Simulation summary

When InSc3 (P63/mmc) is measured, the volume is 23.13 Å³/atom (diffraction). According to DFT (PBEsol), hexagonal InSc3 in No. 194 has a volume of 22.3 Å3/atom.
According to DFT (r2SCAN), AlN3Sc2 in No. 139 (under 1.5 GPa) has a lowest Γ-point phonon frequency excluding acoustic modes (imaginary reported as negative) of 49.51 cm^-1.
According to vdW-DF-C09, As2Mo in No. 205 (remark: doubtful: it includes the strain energy of another functional's geometry) has an E − E(C2/m) of 653.6 meV atom⁻¹.
At the SevenNet-0 (machine-learned potential) level, Br4LiRu in No. 82 shows a volume of 30.8 Å3/atom.
According to DFT-LDA, CuPdSr2 in No. 160 has a density of states within about 0.2 eV of the Fermi energy of 0.644 states/eV per atom and an average vF of 4.525 10⁵ m/s.
At the DFT (PBEsol) level, TiVInC in P63mc shows a lowest Γ-point phonon frequency excluding acoustic modes (imaginary reported as negative) of 67.52 cm^-1, a 300 K lattice-scattering resistivity in the basal plane of 38.48 μΩ-cm, a c-axis electron-phonon resistivity at 300 K of 43.12 μΩ-cm, a λ of 0.362 and an electronic MFP λe (T = 300 K) of 10.59 nm.
According to MACE-MPA-0 (machine-learned potential), Al5As4Bi3In2 in No. 160 (uniaxial [1-100] strain of -0.8%) has a volume of 28.6 Å3/atom.
At the DFT (PBEsol) level, HfTaZn in Fmmm (remark: without LO-TO splitting) shows a highest Γ-point phonon frequency of 290 cm^-1.
In experiments on InN (P63mc), the volume is 15.39 Å³/atom (diffraction). At the optB88-vdW level, InN in F-43m shows a volume of 16.0 Å3/atom.
According to hybrid DFT (HSE06), CuPSb2Ti2 in No. 8 has a formation energy from the elements of -0.39 eV atom⁻¹.
According to hybrid DFT (HSE06), K2O8PbSSe in No. 160 (remark: doubtful: two programs disagree under PBEsol) has a unit-cell parameter c of 21.17 Å.
At the SevenNet-l3i5 (machine-learned potential) level, Ag2Au2BaCa in No. 164 shows a bulk modulus K of 47 GPa.